r²SCAN gives Y3InS6 in Pnnm a lattice thermal conductivity in its best direction at 300 K by the Boltzmann equation in r2SCAN of 2.67 W/(m K).
r²SCAN gives WRh2Zn in Fm-3m a volume of 14.3 Å³ per atom.
r²SCAN predicts that Y2AgAl3 in Cm has a width of the hyperbolic range of photon energy of 0.00 eV, a chroma C* of 5, a lightness L* of 75, a redness a* of 4, a yellowness b* of -1 and a least plasma energy over polarisations of 2.99 eV.
Experiment gives ThNi5 (P6/mmm) a volume of 14.02 Å³/atom (diffraction). r2SCAN, at 300 K with vibrations predicts that CaCu5-type ThNi5 has a volume at 300 K with vibrations by r2SCAN of 13.86 Å³ per atom.
r²SCAN gives AgAl3P2Te2 in P-4m2 a formation energy of -0.53 eV per atom.
r²SCAN predicts that Ga4GeSb2Te in I-42m (remark: without LO-TO splitting) has a highest zone-center phonon of 271 cm⁻¹.
HSE06 predicts that Sr3Ga4O9 in P-1 has a calculated least direct gap of 4.73 eV, a density of 4.67 g/cm³ and an energy above competing phases of -15 meV/atom.
r²SCAN gives the (1 1 3) surface plane of PdCd6 in Cmcm a surface energy of 0.73 J/m².
r²SCAN gives EuRhIn2 in Cmcm a largest atomic moment of 6.73 μB, a magnetisation of 0.88 T, a size of the spin polarisation at Fermi level of 39 % and a lead of parallel spins over the best other order of 6 meV per magnetic atom.
DD-RSH-CAM with spin-orbit coupling predicts that CuHg2AlS4 in I-42m has a calculated excess of the least direct gap over the band gap by DD-RSH-CAM of 0.00 eV.
HSE06 predicts that Cd3Te2S in Cmc2_1 has a calculated band gap of 1.75 eV.
r²SCAN predicts that the (0 1 0) surface plane of CeHf7O16 in P1 (remark: may be polar) has a surface energy of 1.46 J/m².
r²SCAN gives Mo3CoB3 in Cmcm a shear modulus of 208 GPa and a Young's modulus of 516 GPa.
a calculation of effective masses (r2SCAN on HSE06's structure, without spin-orbit coupling) gives Sr2Ca(PO4)2 in R-3m a density-of-states mass of the electrons of 0.54 mₑ, a density-of-states mass of the holes of 5.97 mₑ, a mean hole mass of 3.15 mₑ, an electrons' least distance to the next band, among the states near their edge of 0.63 eV, an electron mass in the lightest direction of 0.50 mₑ and an electron mass in the heaviest direction of 0.65 mₑ.
r²SCAN gives the (21-34) surface plane of Sc3TiO6 in R-3 a surface energy of 1.36 J/m².
r²SCAN gives Ti2SiC MAX phase a resistivity at 300 K of a square wire 8 nm wide in r2SCAN, with any correction for spin-orbit coupling of 26.3 μΩ cm, a Drude lifetime of the electrons at 300 K of 12.4 fs, a phonon-limited resistivity at 77 K by Ziman's formula in r2SCAN, with any correction for spin-orbit coupling of 1.92 μΩ cm, a plasma energy in r2SCAN of 4.74 eV, a rise of the phonon-limited resistivity with temperature at 300 K in r2SCAN, with any correction for spin-orbit coupling of 0.413 % per K and a ratio of the highest to the lowest resistivity by direction in r2SCAN, with any correction for spin-orbit coupling of 1.11.
r²SCAN gives Y2ScN3 in P-3m1 an electron-phonon coupling λ with 0.1 holes per atom in r2SCAN of 0.26, a logarithmic mean energy of the phonons that couple with 0.1 holes per atom in r2SCAN of 37.5 meV, a superconducting temperature by anisotropic theory with 0.1 holes per atom in r2SCAN of 0.1 K and a superconducting temperature with 0.1 holes per atom in r2SCAN of 0.0 K.
r2SCAN+rVV10, harmonic gives La5SbTe4 in R-3m (element: Te) a root-mean-square displacement of Te along one axis at 298 K by r2SCAN with dispersion forces of 0.0978 Å.
r2SCAN+rVV10 predicts that Y2Ti3O9 in Pna2_1 has a calculated band gap of 2.78 eV.
r²SCAN predicts that DyHfB4 in P6/mmm has a density of 9.77 g/cm³, an energy above competing phases of -18 meV/atom and a states at Fermi level of 0.20 per eV per atom.
r²SCAN gives Sc3GeN2 in P63/mmc a spread of the superconducting gap over the Fermi surface in r2SCAN, with any correction for spin-orbit coupling of 245 %, a London penetration depth without defects in r2SCAN, with any correction for spin-orbit coupling of 64 nm, a coherence length without defects in r2SCAN, with any correction for spin-orbit coupling of 2846 nm, a product of λ and the phonons' mean square energy in r2SCAN, with any correction for spin-orbit coupling of 217 meV² and a logarithmic mean energy of the phonons that couple in r2SCAN, with any correction for spin-orbit coupling of 11.1 meV.
r²SCAN gives MgMnTiO4 in Imma a volume of 11.2 Å³ per atom.
r²SCAN predicts that CaAl2P2 in P63/mmc has a volume of 21.3 Å³ per atom.
HSE06 predicts that Rb2CrO4 (rubidium chromate) in Pnma has a calculated band gap of 4.60 eV.
G₀W₀@r2SCAN (with r2SCAN's spin-orbit coupling added) gives TaTe4I in P-1 a calculated least direct gap by G0W0 with spin-orbit coupling of 0.60 eV and a calculated excess of the least direct gap over the band gap by G0W0 with spin-orbit coupling of 0.02 eV.
r²SCAN gives Sc3RhZn2 in Cmmm a volume of 17.8 Å³ per atom.
r2SCAN+D4, for the best-conducting or the mean polarisation predicts that TiSCl in Pmmn (remark: above a zero of ε1 at 1.04 eV that is too damped to count) has an energy of the lowest plasmon for the best-conducting or the mean polarisation of 7.55 eV.
DD-r2SCANH with spin-orbit coupling predicts that BaLaGaO4 in P2_12_12_1 has a calculated band gap of 6.70 eV.
r2SCAN+rVV10 gives MgSc2O4 in Fd-3m a magnetic moment of 0.00 μB per atom.
r2SCAN+U gives Ba2Mo3O10 in C2/m a formation energy of -2.45 eV per atom.
r²SCAN gives Ag2ZnSnTeS3 in P1 (temperature: 300) a lattice thermal conductivity in its best direction at 300 K by the Boltzmann equation in r2SCAN of 0.72 W/(m K), a mean lattice thermal conductivity with one isotope of each element at 300 K by the Boltzmann equation in r2SCAN of 0.64 W/(m K), a share of the heat-carrying phonons' scattering that is by four-phonon collisions in r2SCAN at 300 K of 28.5 %, a free path beyond which half of the heat is carried at 300 K by the Boltzmann equation in r2SCAN of 10.6 nm, a lattice thermal conductivity along a at 300 K by the Boltzmann equation in r2SCAN of 0.60 W/(m K) and a lattice thermal conductivity along b at 300 K by the Boltzmann equation in r2SCAN of 0.70 W/(m K).
r²SCAN gives A15 Zr3Au in Pm-3n a formation energy of -0.38 eV per atom.